First-principles data

Compound  Symmetry  System  Functional  Remark  net magnetization [Bohr magnetons per atom]  experimental value
bcc Fe  Im-3m, #229  -  DFT-PBEsol  -  2.11  saturation moment per atom = 2.2 μB (bcc, 0 K)
Pr  Fm-3m, #225  (111) surface, slab thickness = 5.2 Å  DFT-PBEsol  -  2.56  -
MnSb  -  (11-20)-oriented film, ~8 Å thick, outermost Mn replaced by Ni  DFT-PBE  -  0.57  -
MnZn  Pm-3m  (110) surface, 8.5 Å film  WC  not the ground state  1.62  -
Ti2CrN3  C2/m, #12  -  DFT-PBEsol  -  0.32  -
beta-FeB  Pnma, #62  (001) surface, slab thickness = 5.9 Å  DFT-PBE  -  0.87  -
CoAl  P6_3/mmc, #194  (10-10) surface, slab thickness = 9.3 Å  DFT-PBE  doubtful: the cells may differ in a second way, such as a distortion that only some of them made, so their differences needn't come from the stated change  0.25  -
SbVSe4  P2/m, #10  2D sheet, 2-layer slab  optB86b-vdW  -  0.00  -
CrFeAs2  Pmc2_1, #26  (010) surface, slab thickness = 18.1 Å  DFT-PBEsol  -  0.63  -
FeAlGaF9  P3m1, #156  -  PBE+U  -  0.42  -
LaMnSi2  Cmcm  (001) surface, 4.0 Å film  DFT-PBEsol  -  0.85  -
TaVN2  P-6m2  (11-20) surface, 4.3 Å film  DFT-r2SCAN  -  0.32  -
MnBiSbTe4  R3m  -  DFT (LDA)  -  0.71  -
Co2CuAl  -  (001)-oriented film, ~8 Å thick, indexed on the ordered crystal's axes  WC  -  0.57  -
CsVBr3  P63/mmc  (11-20) surface, 14.9 Å film  DFT-PBE  not the ground state  0.60  -
GdLi  Pm-3m  -  PW91  -  4.14  -
CeB6  Pm-3m  (111) surface, 4.7 Å film  DFT-r2SCAN  -  0.13  -
RuCoAl  Cmcm  (001) surface, 6.4 Å film  DFT-PBEsol  -  0.71  -
CdMnSeTe  R3m, #160  (11-20) surface, slab thickness = 6.5 Å  DFT-PBEsol  not the ground state  1.25  -
TiBr3  P-1, #2  -  PBE+D3(BJ)  -  0.25  -
L10 CoPt  P4/mmm  -  DFT-r2SCAN  -  1.22  net moment = 1.2 μB/atom
CoFe  Pm-3m, #221  (110) surface, slab thickness = 9.9 Å  PBE+D2  -  2.25  -
BiVN2F2  Cmmm  (010) surface, 3.8 Å film  DFT-PBE  -  0.17  -
MnPSe3  C2/m, #12  2D sheet, 2-layer slab  DFT (LDA)  not the ground state  0.98  -